DFT results

Task: estimate the SOGGA11 result for FeScGe (space group I4/mmm) (AFM stacking of FM (100) layers).
Answer: density of states within about 0.4 eV of the Fermi level 0.767 states/eV per atom, largest spin moment on one atom 0.000 μB and energy relative to the ferromagnetic start 5.99 meV per Fe atom
In the lab, FeScGe (hexagonal Fe2P-type, P-62m) shows an ordered moment of 0.53 μB (single crystal, for Fe, 4 K, single-crystal neutron diffraction).

Task: estimate the GGA-PBEsol result for BiAuEu (space group P6_3/mmc).
Answer: volume 26.6 Å³ per atom

Q: What does SevenNet-0 (machine-learned potential) give for Zn7CaO12 (space group Im-3) ((001)-plane biaxial strain: +2%)?
A: The volume is 11.1 Å³ per atom.

Task: estimate the LDA result for Hf2Ta2S5Se3 (space group P3m1) (at 3 GPa).
Answer: density of states within about 0.4 eV of the Fermi level 0.355 states/eV per atom

Q: What does GGA-PBEsol give for TaMg2N3 (space group C2/c) (under uniaxial strain of -0.75% in the [010] direction)?
A: The hole mass (harmonic mean over directions) is 0.589 m_e, the energy relative to the unstrained cell is 0.233 meV/atom and the uniaxial stress, positive in tension is -0.747 GPa.

Task: estimate the r2SCAN+D3(BJ) result for BiSnCo (space group R-3m).
Answer: formation energy 0.18 eV per atom

Task: estimate the HSE06 result for PtCr2WP (space group P4/mmm) (remark: doubtful).
Answer: volume 16.8 Å³ per atom

Q: What does LAK give for PtCo6Rh (space group P-6m2)?
A: The density of states within about 0.2 eV of the Fermi level is 0.693 states/eV per atom, the spin polarisation near the Fermi level is -63.61 % and the largest spin moment on one atom is 2.034 μB.

Q: What does MS-PBEl give for 2H-germanium ((11-20)-plane biaxial strain: +4.5%)?
A: The volume is 24.9 Å³ per atom.
In the lab, unstrained Ge (Fd-3m) shows a volume of 22.63 Å³/atom (298 K, diffraction).

Task: estimate the SevenNet-l3i5 (machine-learned potential) result for Co4Pd3Ni3 (space group P3m1) (remark: without LO-TO splitting).
Answer: highest zone-center phonon 345 cm⁻¹

Task: estimate the GGA-PBEsol result for MnP-type vanadium(II) sulfide (under uniaxial strain of -1.6% in the [100] direction).
Answer: density of states within about 0.2 eV of the Fermi level 0.890 states/eV per atom, energy relative to the unstrained cell 1.269 meV/atom and uniaxial stress, positive in tension -1.955 GPa

Q: What does TASK give for PdCu2Cr (space group Fm-3m) (remark: not the ground state)?
A: The density of states within about 0.2 eV of the Fermi level is 0.332 states/eV per atom, the mean Fermi velocity is 6.482 10⁵ m/s, the spin polarisation near the Fermi level is 14.65 % and the largest spin moment on one atom is 4.005 μB.

Q: What does SevenNet-0 (machine-learned potential) give for ordered Mg2Ga0.5In2.5 (space group P4/mmm)?
A: The shear modulus (Hill average) is 2.93 GPa, the Young's modulus (Hill average) is 8.58 GPa, the elastic constant C11 is 42.10 GPa, the elastic constant C12 is 38.86 GPa, the elastic constant C13 is 37.09 GPa and the elastic constant C33 is 45.31 GPa.

Task: estimate the PET-OMat-S+D3(BJ) (machine-learned potential) result for Kr (krypton) (space group Fm-3m) (at 1 GPa).
Answer: volume 41.8 Å³ per atom

Task: estimate the GGA-PBEsol result for TiAl2SrO6 (space group R32).
Answer: hole mass (harmonic mean over directions) 1.332 m_e

Q: What does r²SCAN give for HfIn2C (space group P6_3/mmc)?
A: The volume is 18.5 Å³ per atom.

Task: estimate the HSE06 result for Ni2Cu2Al3 (space group I4mm).
Answer: computed band gap 0.00 eV

Task: estimate the vdW-DF2 result for CF2OS (space group P2_1/c).
Answer: electron effective mass 4.88 electron masses

Q: What does GGA-PBEsol give for In2Pu (space group Cmmm) ((100)-plane biaxial strain: +1.5%) (remark: not the ground state)?
A: The lattice constant a is 5.014 Å, the lattice constant b is 8.951 Å, the lattice constant c is 3.199 Å, the density is 10.96 g/cm³, the mean distance to the nearest neighbour is 3.008 Å and the shortest distance from Pu to its first shell of neighbours is 3.199 Å.

Task: estimate the r²SCAN result for Mn2Mg2S3Se (space group R3m) (cell parameters taken from Mg2Cd2S3Se).
Answer: magnetic moment 1.25 μB per atom

Q: What does PET-OMat-S (machine-learned potential) give for Pt7Fe2Mn5 (space group P4/mmm) (remark: not the ground state)?
A: The volume is 14.9 Å³ per atom.

Q: What does TASK give for MnCrV4 (space group P4/mmm) (ε_biax = +2.4% in the (100) plane, all other strains zero)?
A: The density of states within about 0.2 eV of the Fermi level is 0.821 states/eV per atom.

Q: What does rVV10 give for Mn2GeI6 (space group C2/m)?
A: The shear modulus (Hill average) is 10.06 GPa, the Young's modulus (Hill average) is 25.94 GPa, the largest spin moment on one atom is 4.521 μB and the Poisson's ratio (Hill average) is 0.289.

Task: estimate the rev-vdW-DF2 result for HfPt2Se3Te3 (space group P31m).
Answer: hole mass (harmonic mean over directions) 0.740 m_e

Task: estimate the evGW0@PBEsol result for HfLa2MgO6 (space group R-3) (cell parameters taken from MgLa2GeO6).
Answer: computed band gap 8.35 eV

Task: estimate the PET-OMAD-S (machine-learned potential) result for Ru4Ti3Ge4 (space group Immm).
Answer: formation energy -0.45 eV per atom

Task: estimate the GGA-PBEsol result for HfSiC2 (space group P-4m2).
Answer: volume 12.9 Å³ per atom

Task: estimate the r2SCAN+D3(BJ) result for S (elemental sulfur) (space group I4/mmm) (at 2 GPa).
Answer: lattice constant a 2.999 Å, lattice constant c 9.186 Å, density 2.577 g/cm³, mean distance to the nearest neighbour 1.875 Å, shortest distance from S to its first shell of neighbours 1.875 Å and longest distance from S to its first shell of neighbours 1.875 Å
In the lab, S (S8 molecular solid, Fddd) at ambient pressure shows a density of 2.07 g/cm³ (298 K).

Task: estimate the HSE06 result for BiZnMgSbN4 (space group Pc).
Answer: onset of strong absorption (10 per μm) 2.413 eV, reflectance at 589 nm 27.75 %, refractive index at 589 nm 3.226, extinction coefficient at 589 nm 0.002, refractive index at 193 nm 2.171 and extinction coefficient at 193 nm 1.494

Task: estimate the GGA-PBEsol result for GaTi5 (space group Cmmm).
Answer: density 5.333 g/cm³, mean distance to the nearest neighbour 2.810 Å, lattice constant a 3.982 Å, lattice constant b 12.19 Å, lattice constant c 3.966 Å and mean distance from the Ti site to its first shell of neighbours 2.936 Å

Q: What does MACE-MPA-0 (machine-learned potential) give for Pb3Sr2O8 (space group C2/m)?
A: The bulk modulus is 87 GPa.

Task: estimate the HSE06 result for Ti3Hf3GeSi2 (space group P-62m) (remark: without LO-TO splitting).
Answer: highest zone-center phonon 361 cm⁻¹